First-principles data

LaSc2InN in P4/mmm | AM05 | N(E) within ~0.2 eV of E_F 0.537 states/eV per atom
In2GaN3 in P-3m1, No. 164, under biaxial strain of +1% in the (0001) plane | HSE06@PBE | calculated E_g^dir 1.465 eV
Cd3HgZnSTe4 in Cm, No. 8 | DFT-PBEsol | volume per atom 31 A^3/atom
ditantalum silicide in I4/mcm, No. 140, ε = +2.4% along [100], all other strain components zero | rSCAN | N(E) within ~0.2 eV of E_F 0.509 states/eV per atom | strain-induced change in total energy 9.564 meV per atom | uniaxial stress σ (positive in tension) 7.934 GPa
orthorhombic CsPbBr3 in Pnma, -2.4% uniaxial strain along [100] | DFT (LDA) | volume per atom 34 A^3/atom [lab value: unstrained CsPbBr3 (Pnma): volume = 39.83 Å³/atom (diffraction)]
CaZnSi2N4 in I-4, No. 82 | SevenNet-0 (machine-learned potential) | formation energy per atom -1.0 eV/atom
BaRh2Sn in R-3m, No. 166, under uniaxial strain of +0.75% in the [0001] direction | DFT-r2SCAN (remark: without LO-TO splitting) | highest optical phonon frequency at Γ 211 cm-1
Ba2AuAlO4 in P4/mmm | MACE-MPA-0 (machine-learned potential) | polycrystalline shear modulus in the Voigt-Reuss-Hill approximation 41.34 GPa | isotropic Young's modulus in the Voigt–Reuss–Hill (VRH) scheme 108.0 GPa | elastic stiffness c11 142.2 GPa | elastic stiffness c12 79.24 GPa | elastic stiffness c13 64.58 GPa | elastic stiffness c33 133.9 GPa
Hf2Zr2CN3 in Pmmm | DFT (LDA) | calculated band gap E_g 0.0 eV
Nb3IrNi2 in P4/mmm, No. 123 | vdW-DF2 | formation energy per atom -0.3 eV/atom
CoCu4 in C2/m, No. 12 | DFT-HSE06 | total magnetic moment per atom 0.4 μ_B/atom
NaBiS2 in Pm | AK13 (remark: doubtful) | CBM effective mass 0.19 m0
CaBi2S2O2 in Cm, No. 8 | SevenNet-0 (machine-learned potential) | volume per atom 25 A^3/atom
PtAl in Pm-3m, No. 221, lattice parameters set to PtCu values | BEEF-vdW (remark: without LO-TO splitting) | highest optical phonon frequency at Γ 245 cm-1
Nb2RuNi in P4/mmm | RPA@r²SCAN | formation energy per atom -0.2 eV/atom
HgBiSbF8 in Cm | DFT-PBEsol | hole effective mass (harmonic mean over directions) 2.065 m0 | maximum zone-centre vibrational frequency of the computational cell 523.5 cm-1